First-principles data

Within rev-vdW-DF2, LaPb₃ (Pm3̄m) (lattice fixed to that of LaSn₃) is found to have a longitudinal speed of sound in a polycrystal of 3.004 km/s, a transverse speed of sound in a polycrystal of 1.498 km/s and an elastic Debye temperature of 163.1 K.
S₂Se₃TeZn₆ (P3m1) was studied in PBEsol (remark: doubtful: the gap is so narrow that the bands may be inverted), where its hole mass (harmonic mean over directions) equals 0.268 m_e.
Na3VO4 (I-42m) was studied in PBE (remark: without LO-TO splitting), where its top optical phonon equals 803 cm⁻¹.
In₃Na₅O₄ (I4/mmm) was studied in MACE-MPA-0 (machine-learned potential), where its lowest optical phonon at the zone centre (negative if imaginary) equals -77.74 cm⁻¹.
Within GW (G₀W₀@PBE), zirconium titanate (I4̄m2) is found to have a calculated band gap of 3.84 eV. When ZrTiO4 (alloy, Pbcn) is measured, the band gap is 3.65 eV (diffuse reflectance at room temperature).
Mg2SnGeO6 (R3) (-1% uniaxial strain along [11-20]) was studied in PBE, where its energy relative to the unstrained cell equals 0.825 meV/atom and its uniaxial stress, positive in tension equals -2.357 GPa.
AlAs₂B (P3m1) was studied in r2SCAN+rVV10, where its calculated band gap equals 0.00 eV.
Within SCAN, GeSi₁₁ (C2) (remark: doubtful) is found to have a mean electron mass of 0.27 electron masses.
CeNiSn (P6₃/mmc) (1.5 GPa) was studied in PET-OMat-S (machine-learned potential), where its volume equals 21.6 Å³ per atom. When CeNiSn (Pnma) at ambient pressure is measured, the volume is 21.77 Å³/atom (diffraction).
titanium oxyfluoride (P4/mmm) (3 GPa) was studied in GW (G₀W₀@LDA) (remark: doubtful: the step to a band edge, which was taken from another method's bands, may not hold here), where its calculated band gap equals 4.21 eV. In the lab, TiOF2 (cubic, Pm-3m) at ambient pressure shows a band gap of 2.97 eV (powder, UV-Vis diffuse reflectance).
Within PBE, CIn₂Te (R3̄m) (1.5 GPa) is found to have a density of states within about 0.2 eV of the Fermi level of 0.334 states/eV per atom and a mean Fermi velocity of 8.018 10⁵ m/s.
Within PBEsol, Pb3ZrSn2O9 (Cmmm) (on the lattice of Pb3ZrTi2O9) is found to have a hole mass (harmonic mean over directions) of 0.510 m_e.
zinc-blende GaSb (F-43m) was studied in LAK, where its calculated band gap equals 0.16 eV. Experimentally, it has a band gap of 0.72 eV (sphalerite, at Γ).
Within LDA, Na₅RbS₆ (Amm2) ((010) plane strained biaxially by -1.5%) is found to have a calculated band gap of 0.63 eV.
Within r2SCAN, HfO₈TiZr₂ (I4̄2m) (-1.5% uniaxial strain parallel to [001]) is found to have a mean transverse strain of 0.260 %.
Within MACE-MPA-0 (machine-learned potential), Y2SbTe2S (P-3m1) is found to have an energy of formation of -1.04 eV per atom.
Mo₂Ta₂W (I4mm) ((001) plane strained biaxially by +0.75%) was studied in WC, where its density of states within about 0.2 eV of the Fermi level equals 0.507 states/eV per atom.
Within HSE06, Ge₃Si₅ (Cmm2) (6 GPa) is found to have a calculated smallest direct gap of 0.870 eV.
As₂O₉PbSb₂ (I4/mmm) (5 GPa) was studied in PBE, where its lattice constant a equals 4.076 Å, its lattice constant c equals 24.61 Å, its density equals 6.048 g/cm³, its mean distance to the nearest neighbour equals 1.997 Å, its shortest distance from O to its first shell of neighbours equals 1.721 Å and its longest distance from O to its first shell of neighbours equals 2.082 Å.
FeGeTa (P6̄2m) was studied in PBEsol, where its net moment equals 0.02 μB per atom.
Within rigid-ion Morse (force field), Ca₂O₆TiZr (I4/m) (remark: without LO-TO splitting) is found to have a top optical phonon of 934 cm⁻¹.
body-centered cubic niobium was studied in PBEsol, where its bulk modulus equals 184 GPa. Experiment gives Nb (Im-3m) a bulk modulus of 170.3 GPa (bcc, polycrystal, 298 K).
GeSiCSn (Cm) (+1.5% biaxial strain in the (100) plane, other dimensions held) was studied in PBE, where its density of states within about 0.2 eV of the Fermi level equals 0.308 states/eV per atom, its energy relative to the unstrained cell equals 3.596 meV/atom and its mean in-plane stress, positive in tension equals 2.022 GPa.
Within LDA, WMoS3Te (P3m1) is found to have a calculated smallest direct gap of 0.849 eV.